intermetallic LiMgNdHg [F-43m] by PBEsol (remark: not the ground state) -> volume 23 Å³ per atom
hexagonal Cu5Gd, under uniaxial strain of -1% in the [11-20] direction by PBEsol -> density of states within about 0.2 eV of the Fermi level 0.595 states/eV per atom, spin polarisation near the Fermi level 3.43 %, largest spin moment on one atom 6.826 μB, energy relative to the unstrained cell 0.538 meV/atom, uniaxial stress, positive in tension -1.065 GPa
GeSi3O8 [Cmmm], -0.8% biaxial strain in the (001) plane by PBEsol -> longest distance from Si to its first shell of neighbours 1.826 Å, strain normal to the (001) plane 0.452 %
ordered Hg0.2Zn0.8S [R3m] by PET-MAD-S 1.6 (machine-learned potential) -> bulk modulus 70 GPa
ordered Ge0.5Si0.5O2 [C222_1], under uniaxial strain of +2% in the [001] direction, other dimensions fixed by PBEsol -> static dielectric constant 5
Ga2Al2P3As [Pm] by LDA (remark: doubtful) -> electron effective mass 0.30 electron masses
ZnCdS2O8 [Amm2] by SevenNet-l3i5 (machine-learned potential) (remark: without LO-TO splitting) -> highest zone-center phonon 1086 cm⁻¹
Ti2N2ClBr [Pmm2] by SevenNet-0+D3(BJ) (machine-learned potential) -> formation energy -1.6 eV per atom
ordered Zr0.25Hf0.75Si [Cmc2_1] by PBEsol -> volume 17 Å³ per atom
In2MgSiO6 [P-6m2] by MACE-MPA-0+D3(BJ) (machine-learned potential) -> volume 12 Å³ per atom
bismuth sulfide BiS2 [C2/m], under uniaxial strain of +1.6% in the [100] direction by SCAN (remark: doubtful) -> electron effective mass 0.37 electron masses
titanium tantalum niobium oxide TiTa2NbO8 [C2/m] by r2SCAN (remark: doubtful: it includes the strain energy of another functional's geometry) -> formation energy -3.0 eV per atom
ordered Mg0.5Zn0.5O [P3m1] by r2SCAN -> volume 12 Å³ per atom
magnesium tin oxide MgSnO2 [P4mm] by rev-vdW-DF2 -> electron effective mass 0.63 electron masses
ZnGe2O5 [P-1] by r2SCAN -> hole mass (harmonic mean over directions) 2.666 m_e
brownmillerite-type In2Sr2O5, under uniaxial strain of -2% in the [001] direction by SevenNet-l3i5 (machine-learned potential) -> volume 16 Å³ per atom; vs measured: unstrained In2Sr2O5 (Ima2): volume = 15.46 Å³/atom (diffraction)
TiTa2 [Fd-3m] by r2SCAN -> density of states within about 0.2 eV of the Fermi level 1.311 states/eV per atom, spin polarisation near the Fermi level -62.82 %, largest spin moment on one atom 0.793 μB
PbBrI [R3m], +1.2% biaxial strain in the (0001) plane by HSE06@PBE -> theoretical smallest direct gap 3.089 eV
ordered InSb0.75P0.25 [P-43m], under uniaxial strain of +1.5% in the [110] direction by B3LYP+D3(BJ)-ATM -> theoretical band gap 0.6 eV
wurtzite SiGe [P63mc] by PBEsol -> elastic constant C33 190.4 GPa, elastic constant C44 45.00 GPa, Poisson's ratio (Hill average) 0.216, Vickers hardness (empirical estimate) 8.578 GPa, longitudinal speed of sound in a polycrystal 6.307 km/s, transverse speed of sound in a polycrystal 3.794 km/s
tin selenide SnSe, freestanding sheet, biaxial strain ε∥ = +1% by PBE (remark: doubtful) -> electron effective mass 0.13 electron masses
KLiTe2 [P63/mmc] by PET-OMAD-S (machine-learned potential) -> lowest optical phonon at the zone centre (negative if imaginary) -32.72 cm⁻¹
galena (PbS), under uniaxial strain of -1.2% in the [001] direction by r2SCAN -> energy relative to the unstrained cell 1.842 meV/atom, uniaxial stress, positive in tension -1.858 GPa
beta-Si3N4 [P6_3/m], (0001) in-plane biaxial strain of +0.75% by PBEsol (remark: doubtful) -> electron effective mass 0.50 electron masses; vs measured: Si3N4 (amorphous): electron mass = 0.5 m_e (film, approximate value)
ordered Si0.5Sn0.5 [Cm] by r2SCAN -> lowest optical phonon at the zone centre (negative if imaginary) 32.75 cm⁻¹
Ru3PtGeSi3 [Pm] by PBEsol -> mean distance from the Ru site to its 10 nearest neighbours 2.656 Å
intermetallic CoCu3 [Pmmm], (001) in-plane biaxial strain of +1% by PBEsol -> longest distance from Cu to its first shell of neighbours 2.538 Å, strain normal to the (001) plane -0.741 %
BiCdO2Cl [P2_1/m] by PBE+D3(BJ) -> volume 19 Å³ per atom; vs measured: volume = 18.65 Å³/atom (293 K, diffraction)
lanthanum scandium niobium oxide LaScNb2O8 [I-4] by PBE (remark: doubtful: it includes the strain energy of another functional's geometry) -> formation energy -3.0 eV per atom
V2W2Se3Te5 [P3m1], nonmagnetic calculation by LDA (remark: doubtful: it includes the strain energy of another functional's geometry) -> energy relative to the ferromagnetic start 7.42 meV per V atom
intermetallic TaRuCoAl [P4mm] by r2SCAN -> density of states within about 0.2 eV of the Fermi level 0.498 states/eV per atom, mean Fermi velocity 3.113 10⁵ m/s
dysprosium cerium iron silicide DyCeFe2Si2 [P4mm], (001) in-plane biaxial strain of -0.5% by PET-OMat-S (machine-learned potential) -> volume 18 Å³ per atom